First-principles data

Calculations on ordered Sc$_{0.6}$In$_{0.4}$N (I4/mmm, No. 139) (-2% biaxial strain in the (001) plane) with PET-OMat-S (machine-learned potential) (remark: without LO-TO splitting) yield a highest phonon wavenumber at q = 0 (without LO–TO splitting) of 582 cm^-1.

With rSCAN, we obtain for WNaK$_2$F$_6$ (Fm$\bar{3}$m, No. 225) a D(E) averaged from about 0.2 eV below to about 0.2 eV above E$_F$ of 1.645 states/eV per atom.

Calculations on La2AuZn (P4/mmm) (+1.6% biaxial strain in the (001) plane) with r²SCAN yield a D(E) averaged from about 0.2 eV below to about 0.2 eV above E$_F$ of 0.837 states/eV per atom.

With r2SCAN+D3(BJ), we obtain for Al$_4$Sr (I4/mmm, No. 139) a calculated energy gap of 0.00 eV.

With GGA-PBEsol, we obtain for Al$_2$Ga$_2$N$_3$Sb (Pm, No. 6) (-2.25% biaxial strain in the (001) plane) a D(E) averaged from about 0.2 eV below to about 0.2 eV above E$_F$ of 0.090 states/eV per atom, a strain energy of 12.17 meV per atom and an avg. in-plane stress (+ = tension) of -6.020 GPa.

Calculations on 15R-zinc monosulfide with B3LYP yield a calculated minimum vertical band gap of 3.785 eV. Experimentally, ZnS (zincblende, F-43m) has a band gap of 3.8 eV (direct).

With rigid-ion Morse (force field), we obtain for SrSc2TiO6 (R32) an atomic volume of 12.8 Å3/atom.

With SevenNet-0 (machine-learned potential), we obtain for Pb$_2$SbVO$_6$ (Pmm2, No. 25) (-0.5% uniaxial strain along [010]) an atomic volume of 13.4 Å3/atom.

With r²SCAN, we obtain for Al$_2$InSb$_3$ (I$\bar{4}$m2, No. 119) (on the lattice of GaAl2Sb3) an average distance from each atom to its closest neighbor of 2.650 Å and an avg. NN distance at the In site (4 neighbors) of 2.752 Å.

Calculations on ordered Sn$_{0.25}$Ge$_{0.375}$Si$_{0.375}$ (Cm, No. 8) with PET-OMAD-S (machine-learned potential) yield an atomic volume of 24.2 Å3/atom.

With GGA-PBEsol, we obtain for NbN (niobium(III) nitride) (Fm$\bar{3}$m, No. 225) a D(E) averaged from about 0.2 eV below to about 0.2 eV above E$_F$ of 0.475 states/eV per atom.

With GGA-PBE, we obtain for Pb$_3$Si$_5$ (Amm2, No. 38) (remark: doubtful: it includes the strain energy of another functional's geometry) a formation energy from the elements of 0.35 eV/atom.

With GGA-PBEsol, we obtain for Mo4GaSe8 (F-43m) (remark: doubtful: the average over energy may be far from the value at the Fermi level itself, and can even change the other way) a D(E) averaged from about 0.4 eV below to about 0.4 eV above E$_F$ of 0.378 states/eV per atom and a spin polarization near the Fermi level of -19.92 %.

Calculations on Sn$_3$S$_5$Se (P3m1, No. 156) (-0.75% biaxial strain in the (0001) plane) with PBE0@PBE yield a calculated energy gap of 2.12 eV.

Calculations on ordered W$_{0.25}$Mo$_{0.75}$SSe (P3m1, No. 156) (+2% biaxial strain in the (0001) plane) with GFN1-xTB (tight binding) (remark: doubtful: it relaxed to a cell whose proportions differ from the given one's by over 8%) yield a hole effective mass (harmonic mean over directions) of 1.183 m_0, a strain energy of 8.087 meV per atom and an avg. in-plane stress (+ = tension) of 3.395 GPa.

With GGA-PBEsol, we obtain for Ti$_3$CN$_2$ (Immm, No. 71) a calculated energy gap of 0.00 eV.

With GGA-PBE, we obtain for SnO$_2$ (tin(IV) oxide) (Fd$\bar{3}$m, No. 227) (remark: without LO-TO splitting) a highest phonon wavenumber at q = 0 (without LO–TO splitting) of 920 cm^-1. Experimentally, SnO2 (rutile, P42/mnm) has a highest zone-centre phonon of 779.2 cm⁻¹ (powder, Raman).

With revPBE, we obtain for MgAl2SiO6 (P-6m2) (at 3 GPa) a calculated energy gap of 1.34 eV.

Calculations on ordered Sc$_{0.8}$In$_{0.2}$N (R$\bar{3}$m, No. 166) (-0.75% biaxial strain in the (10-10) plane) with GGA-PBE (remark: doubtful: the result may have an error that comes from the set-up or the analysis) yield an electron effective mass of 0.38 m_0.

With MACE-MPA-0 (machine-learned potential), we obtain for PbVO2S (P4/mmm) an atomic volume of 16.0 Å3/atom.

With HSE06@PBE, we obtain for TaO2F (P42/mmc) (-0.8% biaxial strain in the (100) plane) a calculated minimum vertical band gap of 4.428 eV. In experiments on unstrained TaO2F (perovskite-type with empty A site, Pm-3m), the band gap is 4.1 eV (powder, diffuse reflectance).

With GGA-PBE, we obtain for AlCuSiSe$_4$ (I$\bar{4}$, No. 82) (-3% biaxial strain in the (001) plane) an atomic volume of 22.5 Å3/atom.

Calculations on ordered In$_{0.75}$Ga$_{0.25}$Te$_{0.5}$S$_{0.5}$ (P3m1, No. 156) (+1.5% biaxial strain in the (0001) plane) with optB88-vdW yield an atomic volume of 31.4 Å3/atom.

With GGA-PBE, we obtain for Co2Ni2GeSi3 (Pm) (-3% biaxial strain in the (001) plane) a D(E) averaged from about 0.2 eV below to about 0.2 eV above E$_F$ of 0.386 states/eV per atom, a strain energy of 21.74 meV per atom and an avg. in-plane stress (+ = tension) of -9.569 GPa.

Calculations on CrMo$_2$WN$_4$ (P$\bar{3}$m1, No. 164) with DFT-LDA yield a D(E) averaged from about 0.2 eV below to about 0.2 eV above E$_F$ of 0.469 states/eV per atom.

Calculations on wurtzite GaN (P63mc) with r2SCAN+D3(BJ) yield a calculated minimum vertical band gap of 2.263 eV. When it is measured, the band gap is 3.42 eV (wurtzite).

Calculations on Al$_3$NAsSb (P3m1, No. 156) with GGA-PBEsol yield a lowest ω$_{opt}$(Γ) (< 0 if imaginary) of 41.40 cm^-1.

With PET-OMat-S (machine-learned potential), we obtain for B$_2$NP (R3m, No. 160) a bulk modulus B of 216 GPa.

With CHGNet 0.3.0 (machine-learned potential), we obtain for rutile GeO2 (P42/mnm) (+2% biaxial strain in the (001) plane) an atomic volume of 10.0 Å3/atom. As measured, unstrained GeO2 (P42/mnm) has a volume of 9.23 Å³/atom (diffraction).

Calculations on GaInScN$_3$ (P3m1, No. 156) with GGA-PBE yield a calculated energy gap of 1.38 eV.

Calculations on ordered Ge$_{0.25}$Si$_{0.75}$O$_2$ (Fmm2, No. 42) (at 6 GPa) with HSE06@PBE yield a calculated minimum vertical band gap of 6.882 eV.

With GGA-PBE, we obtain for Ni$_4$Ir$_2$FeGe (P4/mmm, No. 123) (-1.5% biaxial strain in the (100) plane, other dimensions held) an average distance from each atom to its closest neighbor of 2.504 Å, a shortest center-to-vertex distance in the Fe coordination polyhedron of 2.530 Å and a distance from iron to the furthest atom in its first coordination sphere of 2.569 Å.